DFT results

We ran HSE06 on a neutral Pt vacancy in Sc3PtC [Imma] (30-atom cell) and found that its density of states within about 0.4 eV of the Fermi energy is 0.565 states/eV per atom.

When a neutral copper monovacancy in MgPd9Cu2 [No. 123] (48-atom cell, from the pure elements) is calculated with PET-MAD-S 1.6 (machine-learned potential), the defect formation energy is 1.6 eV.

When the (110) surface of LaAgInGa [No. 216] (5.0 Å film) is calculated with MACE-MPA-0 (machine-learned potential), the surface energy per unit area is 0.7 J/m².

When Ta2NbMo3 [P4/mmm] is calculated with AM05, the density of states within about 0.4 eV of the Fermi energy is 0.756 states/eV per atom.

We ran PBEsol on Zr7TaAu2C4As2 [No. 8] (far pair) and found that its density of states within about 0.4 eV of the Fermi energy is 0.545 states/eV per atom.

We ran PET-OMAD-S (machine-learned potential) on the (110) surface of SrCaSn [No. 216] (8.2 Å film) and found that its surface energy per unit area is 0.6 J/m².

When ScRhPtZn [No. 216] is calculated with PET-OMat-S (machine-learned potential), the mean atomic volume is 16 Å^3/atom.

When the (010) surface of Cs2NH5 [No. 8] (4.4 Å film) is calculated with PBEsol, the surface energy per unit area is 0.1 J/m².

We ran r2SCAN on a slab model of the (001) surface of La3Ni3Ge2 (about 8 Å thick (on the ordered crystal's own axes), with Sc for the outermost La) and found that its calculated energy band gap is 0.0 eV.

When Pd7Cu4In [No. 2] is calculated with SevenNet-0 (machine-learned potential) (remark: without LO-TO splitting), the maximum zone-center phonon frequency (no LO-TO splitting) is 202 cm^-1.

We ran r2SCAN on NbMoSi2C4 [No. 156] and found that its cell parameter a is 3.162 Å and its lattice constant c is 11.07 Å.

When a neutral strontium monovacancy in SrRh2P2 [No. 139] (25-atom cell, from the pure elements) is calculated with r²SCAN-L (remark: doubtful: it includes the strain energy of another functional's geometry), the defect formation energy is 2.3 eV.

We ran r2SCAN on strontium replacing barium in BaZnIn4 [No. 11] (1 in 4) and found that its substitution energy is 0.2 eV.

When a neutral copper monovacancy in a sheet of CuAsO2 (32-atom cell, from the pure elements) is calculated with PBEsol, the defect formation energy is 0.2 eV.

When the (100) surface of TaAu5 [C2/m] (6.0 Å film) is calculated with PBEsol, the surface energy per unit area is 1.2 J/m².

We ran LDA on a freestanding sheet of silicon carbide [No. 160] (3 layers) and found that its electron effective mass m* is 0.44 m_e.

In experiments on YVO4 (I41/a), a = 5.04, c = 11.24 Å (powder, X-ray diffraction). We ran HSE06 on scheelite-type yttrium orthovanadate and found that its cell parameter a is 5.015 Å and its lattice constant c is 11.21 Å.

When a neutral platinum monovacancy in RuPt [No. 166] (32-atom cell, Pt-rich) is calculated with PET-OMat-S (machine-learned potential), the defect formation energy is 1.6 eV.

When the (010) surface of PtNiCu6 [No. 12] (9.1 Å film) is calculated with HSE06 (remark: doubtful: the k-mesh, or the interpolation on it, may be too coarse), the work function Φ is 4.8 eV.

When silicon replacing antimony (6-fold site) in YSb4Te7 [No. 164] (1 in 12) is calculated with r²SCAN+D3(BJ) (remark: doubtful: it includes the strain energy of another functional's geometry), the substitution energy is 0.4 eV.

We ran HSE06 on a slab model of the (101) surface of Mg2Y3Sc (about 14 Å thick ({301} on the underlying tetragonal axes), with Li for the outermost Mg) and found that its calculated energy band gap is 0.0 eV.

When SrAgP [No. 194] is calculated with HSE06, the calculated width of the largest electronic gap close to E_F is 0.986 eV and the calculated ε(lowest unoccupied) − ε(highest occupied) is 0.986 eV.

When the (100) surface of Zr4N5 [I4/m] (14.4 Å film) is calculated with MACE-MPA-0 (machine-learned potential), the surface energy per unit area is 1.6 J/m².

When a neutral palladium monovacancy in Ti3CoPd2 [No. 123] (24-atom cell, from the pure elements) is calculated with PBEsol, the defect formation energy is 2.7 eV.

When the (110) surface of HfV2O6 [No. 12] (6.5 Å film) is calculated with AM05, the CBM depth below vacuum is 4.2 eV.

When vanadium replacing germanium in MgAgAs-type TiPtGe (12.5% V) is calculated with LAK, the M_tot per cell is 1.002 μ_B and the maximum site-projected spin moment is 1.560 μ_B.

We ran r2SCAN on the (001) surface of NaCl-type plutonium monoantimonide (9.2 Å film) and found that its surface energy per unit area is 0.5 J/m².

We ran SevenNet-l3i5 (machine-learned potential) on sulfur replacing oxygen in ilmenite cadmium metastannate [No. 148] (1 in 24) and found that its substitution energy is 2.5 eV.

When silver replacing zinc (site 1 of 3) in Ca2PdZn4Si3 [No. 115] (1 in 12) is calculated with r2SCAN, the density of states within about 0.4 eV of the Fermi energy is 0.314 states/eV per atom.

We ran HSE06 on a neutral Hf-on-Sc antisite (next to 12 Al and 4 Sc) in Sc3HfAl8 [Cm] (36-atom cell) and found that its density of states within about 0.4 eV of the Fermi energy is 0.332 states/eV per atom.

When a neutral lead monovacancy in PbCd3S4 [No. 6] (32-atom cell, from the pure elements) is calculated with LDA (remark: doubtful: it includes the strain energy of another functional's geometry), the defect formation energy is 2.1 eV.

We ran r2SCAN on the (110) surface of Ti2Ag3 [No. 129] (7.1 Å film) and found that its density of states within about 0.2 eV of the Fermi energy is 0.697 states/eV per atom, its spin polarization near E_F is 34.36 % and its maximum site-projected spin moment is 1.351 μ_B.